{"compound": "Mg2CdZnO4 (magnesium cadmium zinc oxide)", "space_group": "P3m1, no. 156", "system": "P3m1 ordering, 30% unlike pairs", "method": "DFT-PBE", "mean atomic volume [Å³ per atom]": 13.4}
{"compound": "PtMoS4", "space_group": "P-6m2", "method": "GFN1-xTB (tight binding)", "remark": "doubtful: it relaxed to a cell whose proportions differ from the given one's by over 8%", "mean atomic volume [Å³ per atom]": 17.1}
{"compound": "LiInW2O8 (lithium indium tungsten oxide)", "space_group": "P2, no. 3", "method": "PBE+U", "mean atomic volume [Å³ per atom]": 12.1, "expt.": "LiInW2O8 (C2/c): volume 11.47 Å³/atom (293 K, diffraction)"}
{"compound": "Lu-Ga-Sn compound LuGaSn", "space_group": "Imma, no. 74", "method": "DFT-PBE", "mean atomic volume [Å³ per atom]": 23.2}
{"compound": "In2Al3PSb4", "space_group": "R3m, no. 160", "method": "PET-OMat-S (machine-learned potential)", "mean atomic volume [Å³ per atom]": 30.6}
{"compound": "GeSi2N4", "space_group": "R3m, no. 160", "method": "GFN1-xTB (tight binding)", "mean atomic volume [Å³ per atom]": 9.4}
{"compound": "ScAl7N8 (scandium aluminum nitride)", "space_group": "P3m1, no. 156", "method": "CHGNet 0.3.0 (machine-learned potential)", "mean atomic volume [Å³ per atom]": 11.1}
{"compound": "Ni-Pt compound NiPt", "space_group": "R-3m, no. 166", "method": "DFT-PBE", "mean atomic volume [Å³ per atom]": 13.6}
{"compound": "Eu2Pd3AuSi4 (europium palladium gold silicide)", "space_group": "P-4m2, no. 115", "method": "PBE+U", "mean atomic volume [Å³ per atom]": 18.7}
{"compound": "SiAsCl", "space_group": "Ima2, no. 46", "system": "at p = 0.5 GPa", "method": "PBE+D3(BJ)", "mean atomic volume [Å³ per atom]": 25.7}
{"compound": "Ag2GaInTe4 (silver gallium indium telluride)", "space_group": "I-4, no. 82", "method": "PET-OMat-S (machine-learned potential)", "mean atomic volume [Å³ per atom]": 33.4}
{"compound": "Mo2WN3 (molybdenum tungsten nitride)", "space_group": "Cmc21, no. 36", "method": "MACE-MPA-0 (machine-learned potential)", "mean atomic volume [Å³ per atom]": 9.9}